First-principles data

Calculations on LaCu2Sn2 (P4/nmm) with LAK (remark: doubtful: the k-mesh, or the interpolation on it, may be too coarse) yield a density of states within about 0.2 eV of the Fermi level of 0.310 states/eV per atom.

Calculations on NiO (R-3m) with r²SCAN yield a calculated band gap of 2.30 eV. In experiments on it, the band gap is 4.0 eV (powder, O K-edge x-ray emission and absorption).